Computed values

Experiment gives unstrained AgF (Fm-3m) a volume of 14.89 Å³/atom (diffraction). hybrid DFT (HSE06) predicts that silver(I) fluoride (space group P6₃/mmc) ((0001) biaxial strain, ε = +1.2%) (remark: doubtful: it relaxed to a cell whose proportions differ from the given one's by over 8%) has a volume per atom of 15.4 Å3/atom.

DFT (r2SCAN) predicts that Mo₂WNbSi₈ (space group P4/mmm) has a volume per atom of 13.7 Å3/atom.

DFT (LDA) gives lanthanum tungsten nitride (space group Pmc2₁) a ΔEf of -1.35 eV per atom.

DFT (PBEsol) predicts that AlCuCsF₆ (space group C2) has a net spin moment of 0.11 μ_B/atom.

vdW-DF3-opt1 gives ZnY₂Si₂ (space group Immm) an electronic density of states near the Fermi level (within about 0.2 eV) of 0.715 states/eV per atom.

As measured, unstrained GeO2 (P42/mnm) has an electronic permittivity of 4.4 (along c). As measured, unstrained GeO2 (crystalline, 6-coordinated Ge, P42/mnm) has a refractive index of 2.016 (at 589 nm, mean over crystal directions if anisotropic). DFT (PBEsol) predicts that tetragonal germania ((110) biaxial strain, ε = -0.75%) has a frequency of the lowest Γ-point optical mode (negative values denote imaginary frequencies) of 141.2 1/cm, an average ε∞ of 4.386 and an orientationally averaged refractive index in the long-wavelength limit of 2.094.

PET-MAD-S 1.6 (machine-learned potential) predicts that zinc cyanamide (space group R3̄m) has a Hill shear modulus of 37.21 GPa, an E_Hill of 101.1 GPa, an elastic stiffness c11 of 150.6 GPa, an elastic stiffness c12 of 71.15 GPa, an elastic stiffness c13 of 84.89 GPa and an elastic stiffness c33 of 382.3 GPa.

DFT (PBEsol) gives SnNi₄Gd (space group Cmmm) a volume per atom of 14.9 Å3/atom.